formula	symmetry	system	functional	remark	result	measured
NaCrSe$_2$	R3m, No. 160	-	PBEsol+U	-	average electron effective mass 0.33 m0	-
In$_4$Ga$_3$AlSb$_8$	Cm, No. 8	In$_\text{Ga}^{×}$ (site 2 of 3), 32-atom cell, from the pure elements	r²SCAN	-	E$_{form}$ -0.09 eV	-
TiNi2Si3	I4/mmm	(101) surface, 7.3 Å film	r²SCAN	-	work function φ 4.57 eV	-
Sr$_2$Fe$_3$O$_3$S$_2$	Pbam, No. 55	N$_\text{S}$, 1 in 8	r²SCAN	-	a-axis length 7.385 Å; unit-cell parameter b 10.12 Å; c 3.945 Å; average nearest-neighbor distance at the 4-coordinate dopant site 2.298 Å; relative change in mean atomic volume -1.067 %	-
Mg$_4$RhNi	I422, No. 97	-	r²SCAN	-	V/N 17.6 Å3/atom	-
Zr$_3$PtCu$_2$Al$_3$(10-10) surface	P-62m, No. 189	22.7 Å film	HSE	-	DOS near E$_F$ (about ±0.2 eV) 0.361 states/eV per atom	-
CrIr2	P-62m	(10-10) surface, 12.4 Å film	r²SCAN	-	net spin moment 0.50 μB per atom	-
LaZnRhGe$_2$	I-4m2, No. 119	-	HSE	-	calculated band-gap energy 0.00 eV	-
Cd$_2$HgZn$_5$S$_8$	P1, No. 1	V$_\text{Zn}^{×}$ (site 1 of 5), 32-atom cell	r²SCAN	-	mean radial shift ⟨Δr⟩ of the defect's first neighbours (negative if inward) -0.005 Å; largest atomic shift in the host crystal 0.119 Å	-
Fe$_8$Sn(001) surface	I4/mmm, No. 139	3.6 Å film	PET-OMat-S (machine-learned potential)	-	γ$_{surf}$ 1.94 J m⁻²	-
BaCaCdPAs(100) surface	Cmc2$_1$, No. 36	8.7 Å film	HSE12s	-	calculated band-gap energy 1.24 eV	-
FrOsF6	R-3	-	r²SCAN	-	net spin moment 0.38 μB per atom	-
Ir$_2$Ni$_4$In$_2$C	P4/mmm, No. 123	-	MS-PBEl	doubtful: the average over energy may be far from the value at the Fermi level itself, and can even change the other way	DOS near E$_F$ (about ±0.4 eV) 0.488 states/eV per atom	-
CSi$_3$	Cmme, No. 67	-	GGA-PBEsol	-	calculated band-gap energy 0.00 eV	-
LaPtAlSi$_2$(100) surface	I4mm, No. 107	8.7 Å film	HISS	doubtful: it includes the strain energy of another functional's geometry	γ$_{surf}$ 1.14 J m⁻²	-
NbW$_7$	P4/mmm, No. 123	Ti$_\text{W}$ (site 4 of 4), 1 in 28	r²SCAN	-	ΔE$_{sub}$ -0.34 eV	-
SnNb$_2$MoS$_8$	P3m1, No. 156	V$_\text{S}^{×}$ (site 7 of 8), 36-atom cell	r2SCAN+rVV10	-	mean radial shift ⟨Δr⟩ of the defect's first neighbours (negative if inward) 0.339 Å; largest atomic shift in the host crystal 1.511 Å	-
HfTi$_5$Ga$_6$	Immm, No. 71	-	r2SCAN+SOC	-	DOS near E$_F$ (about ±0.4 eV) 0.645 states/eV per atom	-
NiCl2	P63mc	-	r²SCAN	-	largest local magnetic moment (spin contribution) 1.594 μB	NiCl2 (R-3m): ordered moment 2.11 μB (for Ni)
V$_6$MnCo	P4/mmm, No. 123	Mn$_\text{Co}^{×}$, 32-atom cell, from the pure elements	HSE	doubtful: it includes the strain energy of another functional's geometry	E$_{form}$ 1.02 eV	-
SrCa$_2$YPt	P2/m, No. 10	W$_\text{Sr}$, 1 in 6	LDA	-	DOS near E$_F$ (about ±0.4 eV) 0.941 states/eV per atom	-
Cd3HgS4	P-43m	Ag substituting for Cd, 1 in 12	r²SCAN	-	a-axis length 5.885 Å; average nearest-neighbor distance at the 4-coordinate dopant site 2.512 Å; relative change in mean atomic volume -0.717 %	-
BaAgO$_2$	P4/mmm, No. 123	-	mBEEF	-	DOS near E$_F$ (about ±0.4 eV) 0.159 states/eV per atom	-
LaRu(11-20) surface	P6$_3$/mmc, No. 194	4.9 Å film	GGA-PBEsol	-	γ$_{surf}$ 1.05 J m⁻²	-
Fe$_5$Co$_3$(100) surface	I4/mmm, No. 139	7.9 Å film	WC	-	DOS near E$_F$ (about ±0.2 eV) 0.783 states/eV per atom; spin polarization near E$_F$ -59.19 %; largest local magnetic moment (spin contribution) 2.755 μB	-
Pt$_2$Ni$_6$Ge$_3$Si$_5$	Pm, No. 6	B$_\text{i}^{×}$, 32-atom cell	GGA-PBEsol	-	DOS near E$_F$ (about ±0.4 eV) 0.325 states/eV per atom	-
CdZnSSe	Pmm2	B substituting for Zn (site 2 of 3), 1 in 6	r2SCAN+D4	-	ΔE$_{sub}$ 3.40 eV	-
BeCdHg$_6$Se$_8$	P-42m, No. 111	V$_\text{Se}^{×}$ (next to 1 Cd and 3 Hg), 32-atom cell	GGA-PBEsol	-	mean radial shift ⟨Δr⟩ of the defect's first neighbours (negative if inward) -0.356 Å; largest atomic shift in the host crystal 0.989 Å	-
TiCu$_9$In$_2$	C2/m, No. 12	-	r²SCAN	-	DOS near E$_F$ (about ±0.4 eV) 0.505 states/eV per atom	-
triclinic bismuth tantalate	-	Ni$_\text{Ta}$ (site 1 of 2), 1 in 4	r²SCAN	-	net spin magnetization integrated over the cell 1 μB; largest local magnetic moment (spin contribution) 0.272 μB	-
SiSb4Te7	P-3m1	In substituting for Si, 1 in 4	r²SCAN	doubtful: it includes the strain energy of another functional's geometry	ΔE$_{sub}$ -1.11 eV	-
ScNiC$_2$(100) surface	P4/nmm, No. 129	5.0 Å film	GGA-PBEsol	-	DOS near E$_F$ (about ±0.2 eV) 0.503 states/eV per atom	-